DFT results

Q: What does DFT-PBEsol give for Co3Si (space group No. 221) (+0.75% (111) biaxial strain)?
A: The electronic density of states near the Fermi level (within about 0.2 eV) is 1.395 states/eV per atom, the average v_F is 1.898 10⁵ m/s, the spin polarisation near the Fermi level is -35.33 %, the largest local spin magnetic moment μ_spin is 0.395 Bohr magnetons, the E_strain is 2.026 meV per atom and the mean in-plane stress σ_∥ (positive = tensile) is 4.055 GPa.

Q: What does PET-MAD-S 1.6 (machine-learned potential) give for wurtzite ZnO (space group P63mc) (+1.6% biaxial strain in the (10-10) plane)?
A: The atomic volume is 12 Å^3/atom.
In the lab, unstrained ZnO (P63mc) shows a volume of 11.90 Å³/atom (293 K, diffraction).

Task: estimate the DFT-PBEsol result for HgGeF6 (space group No. 148).
Answer: incompressibility 22 GPa

Task: estimate the DFT (r2SCAN) result for GaAl6N3P4 (space group R3m).
Answer: lattice parameter along the a axis 3.544 angstrom, c-axis length 61.80 angstrom, volumetric mass density 2.945 g/cc and average nearest-neighbor distance 2.091 angstrom